compound; symmetry; system; measured; functional; remark; result
tetragonal Sr₂RuSnO₆; I4/m, #87; -1.2% uniaxial deformation along [100]; -; vdW-DF-C09; not the ground state; net spin moment 0.2 Bohr magnetons per atom
rhombohedral ZnMnTe₂; R3m, #160; -; -; PBEsol; "not the ground state; doubtful: it includes the strain energy of another functional's geometry"; E_f -0.1 eV per atom
monoclinic YNbO₄ (yttrium orthoniobate); P2/c, #13; under biaxial strain of +1.5% in the (010) plane; unstrained YNbO4 (monoclinic fergusonite, C2/c): band gap 4.56 eV (powder, 300 K, diffuse reflectance); PBEsol; -; calculated direct gap Eg,dir 3.651 eV
trigonal PtCu₂; P3̄m1, #164; under biaxial strain of +1% in the (0001) plane; -; PET-MAD-S 1.6 (machine-learned potential); -; "energy difference ΔE with respect to the unstrained lattice 2.572 meV atom⁻¹; mean in-plane stress (negative in compression) 3.092 GPa"
trigonal Cr₃NiSb₄; P3̄m1, #164; -; -; PBEsol; -; mean atomic volume 19 Å^3/atom
ordered WS₀.₅Se₁.₅; -; 2D sheet, uniaxial strain εyy = +2%, y in-plane and ⊥ shortest lattice vector; -; SCAN; doubtful; ionization potential (IP) 5.3 eV
orthorhombic TiSi (titanium monosilicide); Cmmm, #65; under biaxial strain of +3% in the (001) plane; -; LDA; without LO-TO splitting; highest Γ-point phonon frequency 363 cm-1
monoclinic Bi₂Sb₂STe₅; Pm, #6; +3% uniaxial deformation along [100]; -; PBE+D3(BJ); -; "energy difference ΔE with respect to the unstrained lattice 4.097 meV atom⁻¹; axial stress under uniaxial loading (tensile positive) 1.402 GPa"
zinc-blende SnC; F-43m; -; -; HSE06; -; calculated band gap Eg 1.7 eV
tetragonal Ru₂CoCuAl₂; P4/mmm, #123; -; -; SevenNet-0 (machine-learned potential); -; "G_Hill 53.87 GPa; polycrystalline Young's modulus (Hill) 149.0 GPa; elastic stiffness coefficient c11 235.3 GPa; elastic stiffness coefficient c12 185.4 GPa; elastic stiffness coefficient c13 203.7 GPa; elastic stiffness coefficient c33 277.4 GPa"
Cd2SSe; P3m1; +2.25% biaxial strain in the (11-20) plane, other dimensions held; -; PBEsol; -; "directional harmonic mean hole mass ⟨1/mh*⟩⁻¹ 0.240 m0; mean in-plane stress (negative in compression) 2.600 GPa"
cubic Ta (elemental tantalum); Fm3̄m, #225; -; -; PBEsol; -; "density of electronic states g(E) within roughly 0.2 eV on either side of the Fermi level 1.196 states/eV per atom; average band velocity magnitude at EF 5.744 10⁵ m/s; ΔE vs. BCC 263.3 meV atom⁻¹"
orthorhombic Hf₂ZrSiO₈; Pmm2, #25; lattice fixed to that of Hf₂ZrTiO₈; -; PBE; doubtful; directional harmonic mean hole mass ⟨1/mh*⟩⁻¹ 2.140 m0
trigonal Al₂Se₃ (dialuminum triselenide); P3̄m1, #164; +2.4% uniaxial deformation along [11̄00]; -; PBE+D3(BJ); doubtful: the gap is so narrow that the bands may be inverted; CBM effective mass 0.27 m0
trigonal ordered ZnSe₀.₅S₀.₅; P3m1, #156; -; -; r2SCAN+D3(BJ)-ATM; without LO-TO splitting; highest Γ-point phonon frequency 338 cm-1
trigonal WMo₃S₇Se; P3m1, #156; -; -; PBEsol; -; CBM effective mass 0.66 m0
orthorhombic Nb₂GeS; Imm2, #44; -; -; SevenNet-0 (machine-learned potential); -; mean atomic volume 17 Å^3/atom
NbNBr; Pmn21; -; -; r2SCAN; -; mean atomic volume 23 Å^3/atom
hexagonal ordered Ni₂Ge₀.₅Si₀.₅; P6̄m2, #187; -; -; r2SCAN; -; density of electronic states g(E) within roughly 0.2 eV on either side of the Fermi level 0.553 states/eV per atom
In6PAs2Sb3; Cm; +1% biaxial strain in the (100) plane, other dimensions held; -; r2SCAN; -; "⟨dNN⟩ 2.789 Å; smallest first-neighbour distance of indium 2.654 Å; longest In–neighbour distance in the first coordination sphere 3.270 Å"
rhombohedral SrCu₃AuSb₂; R3m, #160; -; -; LDA; -; mean atomic volume 19 Å^3/atom
tetragonal Cs₂NaYCl₆ (dicesium sodium yttrium hexachloride); P4/mmm, #123; P4/mmm ordering, 67% unlike pairs; -; HSEsol; -; calculated band gap Eg 5.2 eV
rhombohedral ordered CdS₀.₈Se₀.₂; R3m, #160; under biaxial strain of +1.6% in the (101̄0) plane; -; Stillinger-Weber (force field); -; mean atomic volume 26 Å^3/atom
orthorhombic Fe₂CoPtB₂; Fmm2, #42; lattice fixed to that of Fe₂CoNiB₂; -; LDA; -; net spin moment 0.4 Bohr magnetons per atom
orthorhombic Pb₂BiTaO₆; Pmm2, #25; -; -; rev-vdW-DF2; -; mean atomic volume 17 Å^3/atom
trigonal GeSi₃C₃Sn; P3m1, #156; under biaxial strain of -0.75% in the (101̄0) plane; -; CHGNet 0.3.0 (machine-learned potential); -; "energy difference ΔE with respect to the unstrained lattice 1.194 meV atom⁻¹; mean in-plane stress (negative in compression) -1.576 GPa"
HfSnS₂Se₂; -; 2D sheet, under an in-plane biaxial strain of +0.8%; -; PBEsol; -; work function 6.2 eV
hexagonal WMoS₂Se₂; P6̄m2, #187; under biaxial strain of +1% in the (0001) plane; -; GFN1-xTB (tight binding); doubtful: it relaxed to a cell whose proportions differ from the given one's by over 8%; "energy difference ΔE with respect to the unstrained lattice 2.147 meV atom⁻¹; mean in-plane stress (negative in compression) 1.863 GPa"
trigonal GaAl₅N₃As₃; P3m1, #156; -; -; PET-OMat-S (machine-learned potential); -; "elastic stiffness coefficient c44 44.98 GPa; VRH Poisson's ratio 0.290; empirically predicted hardness HV 6.814 GPa; longitudinal wave speed cL in a polycrystal 6.179 km/s; aggregate shear-wave velocity VS 3.359 km/s; Debye temperature (elastic) 439.9 K"
hexagonal GaSe (gallium monoselenide); P6₃/mmc, #194; initialized in the wurtzite phase; -; PBE+D3(BJ); -; "density of electronic states g(E) within roughly 0.2 eV on either side of the Fermi level 0.375 states/eV per atom; ΔE (vs. R3m phase) 259.1 meV atom⁻¹"
trigonal Ba₂SrHf₃O₉; P3̄m1, #164; -; -; SevenNet-l3i5 (machine-learned potential); -; lowest Γ-point phonon frequency excluding acoustic modes (imaginary reported as negative) -46.03 cm-1
SnSi3; P-4m2; -; -; r2SCAN; without LO-TO splitting; highest Γ-point phonon frequency 458 cm-1